Simulation summary

Compound & Space group & System & observed & Theory & Remark & Result \\
\hline
RbCaCO3F & P-6m2 & - & - & r²SCAN+D3(BJ) & - & conduction-band effective mass 0.57 m_0 \\
Cr4Zn2CAs & P-3m1 & - & - & PET-OMat-S (machine-learned potential) & - & elastic constant C44 79.62 GPa; Poisson's ratio (Voigt–Reuss–Hill average) 0.340; longitudinal sound speed in the polycrystalline material 6.056 km/s; polycrystalline transverse sound velocity 2.982 km/s; Debye temperature from elastic constants 431.9 K \\
Ba2FeCu3Ga10 & Cm & at 5 GPa & - & GAM & - & D(E) averaged from about 0.4 eV below to about 0.4 eV above EF 0.392 states/eV per atom \\
HfAl12 & Fm-3m & - & - & PET-OMAD-S (machine-learned potential) & - & elastic constant C11 24.10 GPa; elastic constant C12 63.80 GPa; elastic constant C44 25.43 GPa \\
Y2CuAgSe4 & C2/m & C2/m order with 100% unlike pairs & - & PBEsol & - & V/N 24 A^3/atom \\
MgLa2Zn3Al4 & P-4m2 & - & - & LDA & - & D(E) averaged from about 0.2 eV below to about 0.2 eV above EF 0.299 states/eV per atom \\
ordered Zn0.5Cd0.5Se2 & P21/c & - & - & mBJ & - & calculated band gap Eg 1.6 eV \\
CTe2 & Pbcn & - & - & HSE06+D3 & - & calculated band gap Eg 1.6 eV \\
C14H4Se12 & P21 & - & - & PET-OMat-S+D3(BJ) (machine-learned potential) & without LO-TO splitting & ω_max(Γ) 3105 cm^-1 \\
RbVBr6 & F-43m & - & - & PET-OMat-S (machine-learned potential) & - & Voigt–Reuss–Hill shear modulus 1.46 GPa; Hill Young's modulus EH 4.02 GPa; elastic constant C11 6.38 GPa; elastic constant C12 4.83 GPa; elastic constant C44 2.23 GPa; Poisson's ratio (Voigt–Reuss–Hill average) 0.375 \\
HgSe & P63mc & on the lattice of HgS & unstrained HgSe (F-43m): Poisson's ratio = 0.361 (isotropic average of measured elastic constants), Debye temperature = 151 K & Stillinger-Weber (force field) & - & elastic constant C44 17.20 GPa; Poisson's ratio (Voigt–Reuss–Hill average) 0.379; longitudinal sound speed in the polycrystalline material 3.250 km/s; polycrystalline transverse sound velocity 1.434 km/s; Debye temperature from elastic constants 164.5 K \\
Rh2CoPtAl4 & R-3m & -2% biaxial strain in the (0001) plane & - & LDA & - & magnetic moment 0.1 μB/atom \\
GeI3 & R-3 & +3% biaxial strain in the (10-10) plane & - & PET-OMAD-S+D3(BJ) (machine-learned potential) & - & V/N 39 A^3/atom \\
NaAgC2 & P42/mmc & - & - & HSE06 & - & calculated band gap Eg 2.5 eV \\
KNbO3 & Pm-3m & at 8 GPa & - & HSE06 & - & calculated min. direct gap 3.655 eV \\
SnGe3Te4 & R-3m & - & - & HSE06 & - & calculated band gap Eg 0.4 eV \\
SiO2 & P21 & - & - & r²SCAN & - & minimum first-shell distance around O 1.603 angstrom; longest O–neighbour distance in the first coordination sphere 1.615 angstrom \\
Mo4Al3 & Fmmm & - & - & r²SCAN & - & mass per unit volume 7.248 g cm⁻³; average distance from each atom to its closest neighbor 2.682 angstrom; lattice parameter along the a axis 3.226 angstrom; lattice parameter b 4.385 angstrom; c lattice constant 30.11 angstrom; mean Al-site bond distance (CN = 14) 2.881 angstrom \\
Pt4Mn3Fe & I4/mmm & - & - & PBEsol & not the ground state & elastic constant C13 166.4 GPa; elastic constant C33 277.7 GPa; elastic constant C44 106.8 GPa; maximum atom-resolved spin moment 3.607 μ_B; Poisson's ratio (Voigt–Reuss–Hill average) 0.312; longitudinal sound speed in the polycrystalline material 4.244 km/s \\
Pt5Mn & P4/mmm & - & - & r²SCAN+SOC & not the ground state & magnetic moment 0.7 μB/atom \\
IrRhNi2Al4 & R-3m & - & - & PET-OMat-S (machine-learned potential) & - & elastic constant C44 37.65 GPa; Poisson's ratio (Voigt–Reuss–Hill average) 0.404; longitudinal sound speed in the polycrystalline material 5.233 km/s; polycrystalline transverse sound velocity 2.102 km/s; Debye temperature from elastic constants 301.5 K \\
MnFe5 & Amm2 & - & - & PBEsol & - & magnetic moment 0.0 μB/atom \\
FeCo3Ni3 & Cm & - & - & MACE-MPA-0 (machine-learned potential) & without LO-TO splitting & ω_max(Γ) 244 cm^-1 \\
Sc5Pt4Sn & P4/mmm & +2.4% uniaxial strain along [100] & - & PBEsol & doubtful: the k-mesh, or the interpolation on it, may be too coarse & elastic strain energy 0.537 meV/atom; σ (uniaxial, tension positive) 0.665 GPa \\